RuRhP (No. 216)
functional: PBEsol
lowest optical phonon frequency at Γ (imaginary shown as negative): 219.0 1/cm
electron-phonon coupling constant λ: 0.505
electron mean free path at 300 K: 5.412 nm

ZnHfN2 (No. 156), under 10 GPa
functional: r2SCAN
computed direct band gap: 3.337 eV

Ti5Ru4Al (No. 123)
functional: PBEsol
single-crystal elastic constant C33: 259.3 GPa
single-crystal elastic constant C44: 96.80 GPa
polycrystalline Poisson's ratio ν (Hill average): 0.290
longitudinal sound velocity vl (polycrystalline): 6.504 km/s
transverse sound velocity vt of the polycrystalline aggregate: 3.539 km/s
Debye characteristic temperature from elastic data: 482.7 K

Be2Zn3S4Se (I-4m2)
functional: r2SCAN
average electron effective mass: 0.47 m_0

OsSi2 (No. 225)
functional: r2SCAN
E_f: -0.11 eV/atom
observed: OsSi2 (Cmce): formation enthalpy = -24.6 kcal/mol (298 K)

TaRu (No. 59), in the MoRu lattice
functional: BLYP
density of states N(E) averaged over approximately EF ± 0.4 eV: 1.068 states/eV per atom

chalcopyrite CuInS2 (I-42d), +2% biaxial strain in the (001) plane
functional: N12-SX
computed band-gap energy: 1.28 eV
observed: unstrained CuInS2 (I-42d): band gap = 1.5 eV (optical absorption and thermoreflectance)

Ca6SeS5 (No. 12)
functional: PBEsol
static k value: 11.8

Sr3CaAu (No. 221)
functional: MACE-MPA-0 (machine-learned potential)
bulk modulus B: 19 GPa

YO2 (No. 71)
functional: r2SCAN
mean atomic volume: 13.5 Å³/atom
observed: YO2 (P21/c): volume = 17.16 Å³/atom (diffraction)

Sb2S2Se (No. 166), under 4.5 GPa
functional: HSE06+D3(BJ)
computed direct band gap: 0.283 eV
observed: Sb2S2Se (alloy, Pnma): band gap = 1.42 eV (film, optical transmission)

Ti2Cr3Mo (No. 166)
functional: PBEsol
E_f: -0.06 eV/atom

MgPt6Pd (No. 225)
functional: EAM (force field)
mean atomic volume: 15.2 Å³/atom

ZrNb2N3 (No. 129)
functional: r²SCAN+SOC
E_f: -1.39 eV/atom

MgCaRh2Ge2 (No. 99)
functional: vdW-DF2
remark: doubtful: it includes the strain energy of another functional's geometry
E_f: -0.50 eV/atom

Cs3PS3 (R3m)
functional: r2SCAN
lowest optical phonon frequency at Γ (imaginary shown as negative): 40.49 1/cm
⟨ε∞⟩: 3.685
zero-frequency electronic refractive index (directional average): 1.920
birefringence (ne − no): -0.078

K2PtS2 (No. 36), under 1 GPa
functional: HSE06
computed direct band gap: 2.945 eV

Hg2SiSe3S (No. 1)
functional: r2SCAN
avg. NN distance (Se): 2.296 angstrom

Ba2Sr2CuPdO4Se2 (No. 119)
functional: vdW-DF3-opt1
density of states N(E) averaged over approximately EF ± 0.4 eV: 0.540 states/eV per atom

Pd3In (No. 221), uniaxial [110] strain of -1.6%
functional: SevenNet-0 (machine-learned potential)
mean atomic volume: 16.5 Å³/atom

LaGeN2F (No. 63), uniaxial [100] strain of -1.6%
functional: PET-OMat-S (machine-learned potential)
mean atomic volume: 16.2 Å³/atom

HfMoSn2S8 (No. 12), under 1 GPa
functional: HSE06
density of states N(E) averaged over approximately EF ± 0.4 eV: 0.218 states/eV per atom

TaNb3N4O4 (No. 8)
functional: r2SCAN
Γ-point frequency of the computational cell's topmost phonon branch: 935.9 1/cm
mixing enthalpy with respect to C2/m TaNO and C2/m NbNO: 5.000 meV atom⁻¹

3R-NbS2
functional: GFN1-xTB (tight binding)
remark: doubtful: it relaxed to a cell whose proportions differ from the given one's by over 8%
density of states N(E) averaged over approximately EF ± 0.2 eV: 1.411 states/eV per atom
average Fermi velocity: 1.152 10⁵ m/s

ScInGaAl (No. 47)
functional: HSE06
mean atomic volume: 19.0 Å³/atom

Mg2La3Zn (Cmmm)
functional: r2SCAN
electrical resistivity at 300 K: 98.3 uOhm cm

PbSe2 (No. 140)
functional: GFN1-xTB (tight binding)
lowest optical phonon frequency at Γ (imaginary shown as negative): 35.75 1/cm

C40 CrSi2 (No. 180), under biaxial strain of -1% in the (0001) plane
functional: BLYP
mean atomic volume: 12.3 Å³/atom
observed: unstrained CrSi2 (P6422): volume = 12.02 Å³/atom (diffraction)

NbWAl (Imma)
functional: r2SCAN
computed band-gap energy: 0.00 eV

Ta2Se (P4/nmm)
functional: PBEsol
density of states N(E) averaged over approximately EF ± 0.2 eV: 0.672 states/eV per atom

RbMgBi (No. 129), under biaxial strain of -1.5% in the (110) plane
functional: mBEEF
mean atomic volume: 35.6 Å³/atom

SrOs2O6 (No. 162)
functional: LDA
single-crystal elastic constant C44: 44.28 GPa
Γ-point frequency of the computational cell's topmost phonon branch: 672.3 1/cm
polycrystalline Poisson's ratio ν (Hill average): 0.348
longitudinal sound velocity vl (polycrystalline): 4.485 km/s
transverse sound velocity vt of the polycrystalline aggregate: 2.167 km/s
Debye characteristic temperature from elastic data: 306.3 K